Hf1 Rh3 Ti2 [P4/mmm, #123]
functional: HSE06
density of states within about 0.2 eV of the Fermi level: 0.581 states/eV per atom

A15 Ta3Au
functional: RPA@r2SCAN
energy of formation: 0.0 eV/atom

Pd1 Ta1 [P4/nmm, #129], under uniaxial strain of -1.6% in the [100] direction
functional: EAM (force field)
energy relative to the unstrained cell: 0.701 meV/atom
uniaxial stress, positive in tension: -0.797 GPa

Pb5 Si3 [Amm2, #38]
functional: PET-OMAD-S (machine-learned potential)
energy of formation: 0.4 eV/atom

Al2 Mn3 Nb1 [P4/mmm, #123]
functional: r2SCAN+rVV10
density of states within about 0.2 eV of the Fermi level: 0.563 states/eV per atom
spin polarisation near the Fermi level: -14.55 %
largest spin moment on one atom: 3.552 μB

Hg4 Se3 Te1 [P3m1, #156]
functional: PBEsol
bulk modulus: 48 GPa

Hg3 Pb1 S5 Zn1 [R3m, #160], lattice parameters set to CdHg3ZnS5 values
functional: MACE-MPA-0 (machine-learned potential)
remark: without LO-TO splitting
top optical phonon: 319 cm-1

1T-VS2 [P-3m1, #164]
functional: r2SCAN+D3(BJ)
density of states within about 0.2 eV of the Fermi level: 0.329 states/eV per atom
mean Fermi velocity: 1.527 10⁵ m/s
spin polarisation near the Fermi level: 67.85 %
largest spin moment on one atom: 1.089 μB

palmierite-type Ba3Nb2O8, -0.8% equibiaxial strain in (0001)
functional: r²SCAN
lattice constant a: 6.013 Å
lattice constant c: 21.48 Å
density: 5.375 g/cm³
mean distance to the nearest neighbour: 2.030 Å
shortest distance from Nb to its first shell of neighbours: 1.839 Å
longest distance from Nb to its first shell of neighbours: 1.850 Å
expt.: unstrained Ba3Nb2O8 (R-3m): a = 6.048, c = 21.289 Å (diffraction)

GeSiC [Imm2]
functional: r²SCAN
density of states within about 0.2 eV of the Fermi level: 0.041 states/eV per atom

Mg1 S4 Se1 Zn4 [R3m, #160]
functional: PBEsol
static permittivity: 9

B2Al2N3As [Cmm2]
functional: PBEsol
remark: without LO-TO splitting
top optical phonon: 851 cm-1